Computed values

compound  space group  method  V/N [A^3/atom]  expt.
hexagonal Al3Si3O3N5  P-6, #174  DFT-r2SCAN  11  -
tetragonal LiBe2BO4  I-42m, #121  DFT-r2SCAN  7  -
orthorhombic K2CuPtO4  Cmmm, #65  DFT-r2SCAN  14  -
orthorhombic Mn3SeS2  Immm, #71  DFT-HSE06  19  -
tetragonal Cu3Te2  P4mm, #99  r2SCAN+rVV10  19  -
K3Au3P2  R-3m  DFT-PBE  28  -
hexagonal TaRhSn  P6_3/mmc, #194  DFT-r2SCAN  17  -
orthorhombic LaEuO2I2  Pmma, #51  DFT-r2SCAN  27  -
Rb3Mg2PbBi3  P2/c  r2SCAN+rVV10  38  -
orthorhombic TaVNi  Cmcm, #63  DFT-r2SCAN  14  -
half-Heusler HfIrSb  F-43m  DFT-r2SCAN  21  -
monoclinic ordered Ta0.5Nb0.5O2I  Pm, #6  DFT-r2SCAN  20  -
Na2CrS2  Cmc21  DFT-r2SCAN  21  -
tetragonal Ba2Bi3F13  I4mm, #107  DFT-r2SCAN  15  -
rhombohedral ZrCl  R-3m, #166  rev-vdW-DF2  22  volume 22.37 Å³/atom (diffraction)
monoclinic NiMn2Cl6  C2/m, #12  r2SCAN+U  22  -